formula  space group  case  method  remark  result  experimental value
Y4S3O4  Amm2  neutral Y vacancy defect (Vac_Y) (site 3 of 3), 33-atom cell  BEEF-vdW  -  computed largest gap near E_F 1.379 eV; computed ε(lowest unoccupied) − ε(highest occupied) 0.000 eV  -
LiCl2  P-1  neutral Cl vacancy defect (Vac_Cl) (1-fold site), 24-atom cell  PBE0  doubtful  computed largest gap near E_F 3.391 eV  -
TaCrCa2O6  C2/m  neutral Cr vacancy defect (Vac_Cr), 40-atom cell  r2SCAN+rVV10  not the ground state  computed largest gap near E_F 1.286 eV; computed ε(lowest unoccupied) − ε(highest occupied) 0.018 eV  -
Bi2OS2  Ibam  Sb substituting for Bi, 1 in 12  DD-PBE0  -  computed largest gap near E_F 2.075 eV; computed ε(lowest unoccupied) − ε(highest occupied) 2.075 eV  undoped Bi2OS2 (tetragonal layered, CeOBiS2 type, P4/nmm): band gap 0.99 eV (powder, diffuse reflectance)